We ran RPBE on a sheet of MoS2 and found that its ionization energy is 5.83 eV.
Experiment gives the (110) surface of CdTe (F-43m) an ionisation energy of 5.78 eV ((110) face, photothreshold). We ran HSE06@PBE on the (110) facet of zinc-blende CdTe (film thickness 11.5 Å) and found that its ionization energy is 5.64 eV.
When the (11-20) facet of Zn2SeTe in P3m1 (film thickness 6.2 Å) is calculated with PW91, the ionization energy is 5.64 eV.
We ran PBE+D3 on the (11-20) facet of Al2PAs in P3m1 (film thickness 11.9 Å) and found that its ionization energy is 5.38 eV.
We ran PBE on the (100) facet of α-LiFeO2-type LiInO2 (film thickness 10.8 Å) and found that its ionization energy is 5.54 eV.
Experiment gives GaSe (phase not stated) an ionisation energy of 5.4 eV. We ran PBE+D3(BJ) on a two-dimensional structure of β-GaSe in P63/mmc (2L) and found that its ionization energy is 5.49 eV.
In the lab, the (001) surface of TiO2 (P42/mnm) shows an ionisation energy of 7.36 eV (single crystal, (001) face, photoelectron spectroscopy). We ran PBEsol on the (001) facet of rutile (TiO2) (film thickness 4.4 Å) and found that its ionization energy is 5.40 eV.
When the (11-20) surface of MgGeN2 in P3m1 (9.6 Å film) is calculated with PBEsol, the ionization energy is 4.84 eV.
When the (11-20) facet of InGaPAs in P3m1 (film thickness 6.2 Å) is calculated with PBE, the ionization energy is 5.38 eV.
We ran WC on the (110) facet of zinc-blende BP in F-43m (film thickness 6.4 Å) and found that its ionization energy is 5.76 eV.
We ran revPBE on the (11-20) facet of GaVC2 in P63mc (film thickness 6.6 Å) and found that its ionization energy is 3.90 eV.
We ran LAK on the (110) facet of Ge2Sb2Te5 in P-1 (film thickness 10.1 Å) and found that its ionization energy is 4.55 eV.
We ran PBE on the (110) surface of zinc-blende AlP in F-43m (7.8 Å film) and found that its ionization energy is 5.78 eV.
We ran r2SCAN+rVV10 on a two-dimensional structure of 2H-PbI2 (2L) and found that its ionization energy is 6.54 eV.
When the (110) facet of HfSnS4 in Imma (film thickness 10.2 Å) is calculated with PBEsol, the ionization energy is 6.23 eV.
We ran r²SCAN on the (110) facet of BC8 Si (H-passivated thin film, t = 7.1 Å) and found that its ionization energy is 4.83 eV.
We ran HSE06@PBE on the (100) facet of In2SeS in Pmn21 (film thickness 8.1 Å) and found that its ionization energy is 5.79 eV.
We ran PBEsol on the (11-20) facet of MgSnCS in R3m (film thickness 5.7 Å) and found that its ionization energy is 3.55 eV.
As measured, ZnSe (F-43m) has an ionisation energy of 6.82 eV (vacuum-cleaved surface). We ran LDA on the (11-20) facet of wurtzite ZnSe (film thickness 4.0 Å) and found that its ionization energy is 6.02 eV.
We ran revPBE+D3 on the (11-20) facet of CdZnSeTe in R3m (film thickness 19.7 Å) and found that its ionization energy is 5.27 eV.
We ran LAK on the (100) facet of Ru2Sb2TeS in P21 (film thickness 11.9 Å) and found that its ionization energy is 4.72 eV.
When the (11-20) facet of GaAlAs2 in P3m1 (film thickness 8.0 Å) is calculated with WC, the ionization energy is 5.29 eV.
When a film with its surfaces parallel to the (110) planes of LiAlF4 (approx. thickness 9 Å, Cl instead of the outermost F) is calculated with PBEsol, the ionization energy is 8.15 eV.
We ran MS2 on the (11-20) facet of 2H-SiGe (H-passivated thin film, t = 9.9 Å) and found that its ionization energy is 4.87 eV.
We ran PBE+D3(BJ) on the (100) facet of CsLiTeO4 in I-4 (film thickness 12.1 Å) and found that its ionization energy is 6.61 eV.
When the (010) facet of InScAl2O6 in P21/c (film thickness 7.7 Å) is calculated with HSE06, the ionization energy is 7.41 eV.
We ran PBE on the (100) facet of rutile MgF2 in P42/mnm (film thickness 7.0 Å) and found that its ionization energy is 9.47 eV.
We ran PBEsol on a two-dimensional structure of AlB3N4 and found that its ionization energy is 5.72 eV.
When a sheet of WS3 in P4/ncc (1 layer) is calculated with rev-vdW-DF2, the ionization energy is 5.92 eV.
When the (11-20) facet of CdZnO2 in R3m (film thickness 10.0 Å) is calculated with PBE+D3, the ionization energy is 5.56 eV.
When the (110) facet of CsKF2 in P4/mmm (film thickness 8.8 Å) is calculated with RPBE, the ionization energy is 5.07 eV.
We ran LDA on the (010) facet of HfZrO4 in Pmmn (film thickness 7.1 Å) and found that its ionization energy is 6.33 eV.